DFT results

GGA-PBEsol gives rhombohedral Al3B2P3As2 (space group R3m) (-0.75% (0001) biaxial strain) (remark: without LO-TO splitting) a top zone-centre optical mode of 735 cm⁻¹.
MS1 gives tetragonal Ga3SbAs2 (space group I-4m2) (remark: doubtful: the gap is so narrow that the bands may be crossed or inverted) a computed bandgap of 0.13 eV.
GGA-PBEsol predicts that tetragonal MnFe2ZnN (space group P4/mmm) has a stiffness matrix element C13 of 131.7 GPa, a stiffness matrix element C33 of 477.9 GPa, a stiffness matrix element C44 of 107.5 GPa, a maximum local spin moment of 1.318 μB, a Poisson's ratio (Voigt–Reuss–Hill average) of 0.279 and a vL (polycrystal) of 6.943 km s⁻¹.
HSE12 predicts that tetragonal Gd2BiO2 (space group I4/mmm) ([001] axis strained uniaxially by +1%) (remark: without LO-TO splitting) has a top zone-centre optical mode of 519 cm⁻¹.
LDA predicts that trigonal HfZrNbTe6 (space group P3m1) (+0.8% (0001) biaxial strain) has a near-Fermi-level density of states (DOS, window half-width ≈ 0.2 eV) of 0.500 states/eV per atom.
GGA-PBEsol gives tetragonal Ag2Rh3Zn (space group P4/mmm) (fixed Ag2Cu3Zn cell) a near-Fermi-level density of states (DOS, window half-width ≈ 0.2 eV) of 1.393 states/eV per atom, a near-EF spin polarization of -6.91 % and a maximum local spin moment of 0.302 μB.
r²SCAN gives monoclinic Cu2Ga2Te3S (space group C2) a reciprocal of the direction-averaged inverse hole effective mass of 0.243 m_e, a Γ-point frequency of the computational cell's topmost phonon branch of 300.8 cm⁻¹ and an E_mix (ref. CuGaS2 and CuGaTe2, both I-42d) of 30.51 meV atom⁻¹.
GGA-PBEsol predicts that orthorhombic ordered Mg0.25Hg0.75O (space group Cmmm) has a formation energy per atom of -0.81 eV/atom.
mBEEF gives orthorhombic Y2NiP (space group Amm2) a V/N of 20.4 A^3/atom.
r²SCAN-L predicts that monoclinic Cu2CdSnS2Se2 (space group C2) has a formation energy per atom of -0.46 eV/atom.
MACE-MPA-0 (machine-learned potential) predicts that hexagonal GdCuO2 (space group P6_3/mmc) has a bulk modulus of 120 GPa.
HSE predicts that monoclinic RhCuTe4 (space group P2/m) (at 4 GPa) has a computed bandgap of 0.00 eV.
GFN1-xTB (tight binding) gives tetragonal In2GaP2As (space group I-4m2) (+1.5% (001) biaxial strain) an energy relative to the unstrained structure of 2.569 meV atom⁻¹ and an average in-plane stress (tensile positive) of 1.060 GPa.
B3LYP predicts that tetragonal MnGa2Se4 (space group I-4) (-1.2% (001) biaxial strain) has a V/N of 26.6 A^3/atom. When unstrained MnGa2Se4 (I-4) is measured, the volume is 24.76 Å³/atom (diffraction).
r²SCAN+rVV10 predicts that trigonal HfZrPtTe6 (space group P3m1) has a near-Fermi-level density of states (DOS, window half-width ≈ 0.2 eV) of 0.237 states/eV per atom.
HSE gives CaLiAl (space group P-62m) (on the lattice of CaMgAl) (remark: doubtful) a near-Fermi-level density of states (DOS, window half-width ≈ 0.2 eV) of 0.802 states/eV per atom.
r²SCAN+D3(BJ) predicts that trigonal Zr3S5Te (space group P3m1) ([11-20] axis strained uniaxially by +1.5%) (remark: without LO-TO splitting) has a top zone-centre optical mode of 338 cm⁻¹.
GGA-PBEsol predicts that triclinic K2InBiI5Br (space group P1) (remark: doubtful) has a relative permittivity εr (electronic contribution, averaged over directions) of 6.209 and a long-wavelength index of refraction (isotropic average) of 2.492.
vdW-DF2 gives orthorhombic BeCd2S2Se (space group Imm2) a wavenumber of the lowest-lying optical phonon at the Brillouin zone centre (negative if imaginary) of 43.29 cm⁻¹.
optPBE-vdW predicts that orthorhombic Pd3Pt2AuIn6 (space group Immm) has a V/N of 18.8 A^3/atom.
LDA predicts that rhombohedral CuInSe2 (space group R3m) (fixed CuInS2 cell) has a near-Fermi-level density of states (DOS, window half-width ≈ 0.2 eV) of 0.066 states/eV per atom.
SCAN+rVV10 gives MoSi2C3 (space group Imm2) a computed bandgap of 0.00 eV.
r²SCAN gives LiZrSe2 (space group P-3m1) a unit-cell edge length a of 3.743 Å, a c-axis length of 6.667 Å, a theoretical density of 5.256 g/cc, a nearest-neighbor distance averaged over all atoms of 2.728 Å, a shortest bond length from Li to its first coordination sphere of 2.727 Å and a maximum first-shell Li–neighbour separation r_max of 2.727 Å.
GGA-PBEsol predicts that cubic Na3SH (space group Pm-3m) has a relative permittivity εr (electronic contribution, averaged over directions) of 3.887, a long-wavelength index of refraction (isotropic average) of 1.971 and an optical anisotropy Δn (ne − no) of 0.000.
HSE gives MgAl2GeN4 (space group I-42m) a computed minimum vertical band gap of 4.736 eV.
HSE gives cubic MnSi4 (space group Im-3m) a net magnetization of 0.51 μ_B/atom.
rMS-RPBEl predicts that tetragonal Mg2CdZnTe4 (space group P-4m2) (at 3 GPa) has a V/N of 31.3 A^3/atom.
PBEsol+DMFT gives tetragonal VMnRu2 (space group P4/mmm) a largest lasting magnetic moment of any d shell in the paramagnetic regime of 3.276 μB and a maximum instantaneous local moment of a d shell of 3.515 μB.
GGA-PBEsol gives BaSrCdCl6 (space group Imm2) (remark: doubtful) a reciprocal of the direction-averaged inverse hole effective mass of 1.504 m_e.
r²SCAN gives rhombohedral Hf2CrMn3 (space group R-3m) ([1-100] axis strained uniaxially by -0.75%) (remark: doubtful) an average transverse strain of 0.102 %.
LDA predicts that monoclinic Sn2SiGe3 (space group Cm) (remark: without LO-TO splitting) has a top zone-centre optical mode of 380 cm⁻¹.
r²SCAN gives orthorhombic Ag10PtAu (space group Fmmm) a theoretical density of 11.92 g/cc, a nearest-neighbor distance averaged over all atoms of 2.856 Å, an average bond length from Pt to its 12 closest atoms of 2.881 Å and an average bond length from Au to its 12 closest atoms of 2.888 Å.